Simulation summary

formula & symmetry & case & method & remark & result & expt. \\
\hline
O₃₆VY₁₇Zr₆ & P1, #1 & - & DFT-r2SCAN & the magnetic order is undecided & largest atom-resolved magnetic moment 2.23 μB; saturation magnetisation μ_0M_s 0.03 T; min(E_non-FM) − E_FM 0.0 meV per magnetic atom & - \\
Hf2Rh6H & Fm-3m & - & DFT-r2SCAN & - & ρ 13.29 g/cm^3; formation energy ΔE_cp relative to the most competing phases -3 meV/atom; cohesive energy 6.05 eV per atom; DOS at the Fermi level 0.50 per eV per atom & - \\
F₅HoK₂ & Pnma, #62 & - & r²SCAN+rVV10 & - & shear modulus G 25 GPa; elastic modulus 63 GPa & - \\
lithium niobate-type MgO₃Ti & - & - & r²SCAN+rVV10 & - & volume 10.1 Å³/atom & MgO3Ti (R-3): volume 10.26 Å³/atom (diffraction) \\
Rb2ZnGeTe4 & I-42m & - & r²SCAN+rVV10 & - & net spin moment 0.00 μB per atom & - \\
(111)-oriented L12 AuPd₃ surface & Pm-3m, #221 & - & RPBE & - & specific surface energy 0.98 J/m^2 & - \\
Al₄C₄Zr & P-3m1, #164 & - & DFT-r2SCAN & - & ρ 3.86 g/cm^3; formation energy ΔE_cp relative to the most competing phases 18 meV/atom; cohesive energy 6.01 eV per atom; DOS at the Fermi level 0.14 per eV per atom & - \\
FeNbTe₃ & P2₁/m, #11 & scheme: MBD-FI, parts: layers & HSE06 without dispersion (on r²SCAN+rVV10's structures) & - & HSE06 exfoliation energy without dispersion correction 1.6 meV/Å² & - \\
(11-20)-oriented HoO₆RhSr₃ surface & R-3c, #167 & - & DFT-r2SCAN & - & specific surface energy 0.99 J/m^2 & - \\
Mn₃Nb₂Re & P6₃/mmc, #194 & - & DFT-r2SCAN & - & net spin moment 0.00 μB per atom & - \\
GaLuO₃ & P6₃cm, #185 & - & DFT-r2SCAN & no self-trapped carrier was found & electron self-trapping energy 0.00 eV & - \\
HfPdCu & I4mm & - & DFT-r2SCAN & - & E_form -0.54 eV per atom & - \\
cubic O₃PbZr & - & - & derived from a search for surface states (r²SCAN) & a learned potential puts a cut that couldn't be used 0.29 J/m² lower; the crystal distorts in a learned potential & semilocal E_g(surface)/E_g(bulk) 80 % & - \\
Hf₂MoPd & P4/mmm, #123 & - & DFT-r2SCAN & - & volume 18.1 Å³/atom & - \\
Zr3Zn5 & P4/mmm & - & r²SCAN+rVV10 & - & shear modulus G 33 GPa; elastic modulus 90 GPa & - \\
(401)-oriented Ge₂Si₂Ti₅ surface & Cmce, #64 & - & DFT-r2SCAN & - & specific surface energy 1.77 J/m^2 & - \\
C₇Sc₅W₂ & Cmmm, #65 & - & r²SCAN+rVV10 & - & shear modulus G 112 GPa; elastic modulus 281 GPa & - \\
(0001)-oriented Al₂CN₂Ti₅ surface & R3m, #160 & - & DFT-r2SCAN & - & specific surface energy 2.26 J/m^2 & - \\
Sc5Sb3S & P63/mcm & - & DFT-r2SCAN & - & shear modulus G 53 GPa; elastic modulus 133 GPa & - \\
Cs₂GeO₁₂Te₃ & R-3m, #166 & - & DFT-r2SCAN & - & net spin moment 0.00 μB per atom & - \\
Li2FeScSi4O12 & C2 & - & r²SCAN+U & - & largest atom-resolved magnetic moment 3.99 μB; saturation magnetisation μ_0M_s 0.00 T; min(E_non-FM) − E_FM -4 meV per magnetic atom & - \\
BaEuO₂ & R-3m, #166 & - & DFT-r2SCAN & - & elongation of the Wulff polyhedron 1.01; flatness of the equilibrium crystal shape 1; largest {hkl} Wulff area fraction 99 %; area-weighted mean surface energy from the Wulff construction 0.471 J/m^2; energy of formation of a 5 nm nanocrystal -2.794 eV per atom; particle sphericity from the Wulff construction 0.81 & - \\
Ba8Sr8HfTi15O48 & I4mm & (001) surface & DFT-r2SCAN & may be polar & specific surface energy 1.24 J/m^2 & - \\
ordered Hg₀.₂₅Zn₀.₇₅Te & P-43m, #215 & - & r²SCAN+rVV10 & - & bulk modulus B_0 50 GPa & - \\
Cd₃Mg₈S₁₂Zn & P1, #1 & - & r²SCANh & - & calculated electronic band gap 3.78 eV & - \\
In₉NaNi₂ & P6/mmm, #191 & - & r²SCAN+rVV10 & - & volume 23.0 Å³/atom & - \\
ilmenite-type LiTaO3 & R-3 & - & DFT-r2SCAN & - & electron self-trapping energy 0.92 eV; electron polaron level below the CBM 2.34 eV; self-trapping energy of a metal- or metalloid-centered electron polaron 0.92 eV & - \\
α-CNb₂ & Pnma, #62 & - & DFT-r2SCAN & - & calculated electronic band gap 0.00 eV & NbC0.5 (alloy, orthorhombic): band gap 0 eV (a metal, no gap) \\
CuF₆Ti & P-1, #2 & - & DFT-HSE06 & - & calculated electronic band gap 4.69 eV & - \\
(131)-oriented HfN₆Y₅ surface & C2/m, #12 & - & r²SCAN+rVV10 & - & specific surface energy 1.44 J/m^2 & - \\
(110)-oriented Al₅Sb₃Te₃ surface & Cm, #8 & - & r²SCAN+rVV10 & may be polar & specific surface energy 0.70 J/m^2 & - \\
O₇TiV₂ & Pa-3, #205 & - & DFT-HSE06 & - & net spin moment 0.00 μB per atom & - \\